Simulation summary

Pt₆Mn₅Ru [C2/m] / r2SCAN (remark: not the ground state; doubtful) / heat of formation -0.42 eV/atom
Ni₃AgSb₂Bi [Cm], +0.75% axial strain in the [001] direction / r2SCAN / lattice constant a 12.47 Å / lattice parameter b 4.097 Å / unit cell dimension c 5.079 Å / density 9.577 g cm⁻³ / mean NN distance 2.555 Å / shortest bond length from Ag to its first coordination sphere 2.678 Å
Rb₂PbCd₂Se₄ [C2/m], 2 GPa / PBEsol / median photon energy hν for optical transitions 4.303 eV
VRh2Ga [I4/mmm] / PBEsol+DMFT / largest long-lived d-shell local moment in the paramagnetic state 0.595 Bohr magnetons / largest equal-time local magnetic moment of any d shell 1.879 Bohr magnetons / m*/m_band 1.443
Pb₃CdSe₄ [Amm2], 2 GPa / rev-vdW-DF2 / average volume per atom 26.3 Å3/atom
ScSiGe [Cmcm] / HSE06 (remark: doubtful: it includes the strain energy of another functional's geometry) / heat of formation -0.43 eV/atom
IrGa [Pnma] / SCAN / density of states within about 0.2 eV of the Fermi energy 0.488 states/eV per atom
TiNiPt₂AlGa [Pmm2], ordering with Pmm2 symmetry, 50% of pairs unlike / MACE-MPA-0 (machine-learned potential) / heat of formation -0.69 eV/atom
Ca₄H₆BrCl [C2/m], +3% axial strain in the [010] direction / SevenNet-0 (machine-learned potential) / total energy per atom referenced to zero strain 1.616 meV/atom / uniaxial stress (+ tensile, − compressive) 1.091 GPa
C₁₆H₁₁IS [P1] / rVV10 / average volume per atom 11.3 Å3/atom
HfTi₅Ga₄ [P4/m], at the lattice parameters of HfTi₅Si₄ / mBEEF / density of states within about 0.2 eV of the Fermi energy 1.170 states/eV per atom
Al₃S₄ [Fd3̄m] / HSE06 (remark: doubtful: it includes the strain energy of another functional's geometry) / heat of formation -1.01 eV/atom
InNbPt₂ [P4/mmm] / PBEsol (remark: doubtful) / average electron speed at the Fermi level 4.218 10⁵ m/s
CaAs [P6̄2m] / LDA / density of states within about 0.4 eV of the Fermi energy 0.142 states/eV per atom
Cs2InCrCl6 [Fm-3m] / PET-OMat-S (machine-learned potential) (remark: not the ground state; without LO-TO splitting) / ω_max(Γ) 267 cm^-1
B2 NiMn / r2SCAN / average volume per atom 12.5 Å3/atom [lab value: volume = 13.23 Å³/atom (diffraction)]
C₂HgN₂O₂ [Cmce] / r²SCAN+D3(BJ) / average volume per atom 15.0 Å3/atom
In5GaP3As3 [Cm] / PBEsol (remark: doubtful: the gap is so narrow that the bands may be crossed or inverted) / calculated E_g^dir 0.140 eV
Co₂WSi₂ [I4/mmm] / PBEsol / heat of formation -0.22 eV/atom
strontium metaborate [Cccm] / SCAN (remark: doubtful: it includes the strain energy of another functional's geometry) / heat of formation -2.89 eV/atom
ZrTiCo₂ [P4/mmm], ordering with P4/mmm symmetry, 33% of pairs unlike / PET-OMat-S (machine-learned potential) / energy relative to the ordered Fm3̄m structure -19.99 meV/atom
In₄GaPSb₄ [R3m] / PBEsol / average volume per atom 31.7 Å3/atom
V₂CrFe [Fm3̄m] / PBEsol / incompressibility 255 GPa
TlCu2BiCl6 [R-3] / WC / calculated E_g^dir 1.907 eV
zinc orthosilicate-V [Imma], (100) biaxial strain, ε = -1.2% / PET-MAD-S 1.6 (machine-learned potential) / average volume per atom 9.7 Å3/atom [lab value: unstrained Zn2SiO4 (Imma): volume = 9.90 Å³/atom (diffraction)]
In₄Al₂Sb₃As₃ [P4̄m2], (001) plane strained biaxially by +2.4%, remaining dimensions unchanged / HSE06 (remark: doubtful) / imaginary part of the refractive index at 589 nm 1.009
KCuC2N2 [R-3m] / r2SCAN / heat of formation -0.13 eV/atom
Mn₂Ir₃Ge [P3̄m1], 6 GPa / rVV10 / average volume per atom 14.3 Å3/atom
C6H4BCl3N2Se [C2/m] / HSE06+D3(BJ) / calculated E_g^dir 2.527 eV
Au₃Mg [I4/mmm], +2% axial strain in the [001] direction / r2SCAN / average volume per atom 17.3 Å3/atom [lab value: unstrained Au3Mg (Cmcm): volume = 16.92 Å³/atom (diffraction)]
CrMo2C2 [R-3m], on the lattice of VMo2C2 / r²SCAN+rVV10 / density of states within about 0.2 eV of the Fermi energy 0.541 states/eV per atom / spin polarization around the Fermi energy -0.11 % / maximum local spin moment 2.045 Bohr magnetons
C₂₈H₂₂O₂S₄ [P2₁/c], 1.5 GPa / rVV10 (remark: doubtful: two programs disagree under rVV10) / average electron effective mass 1.95 m0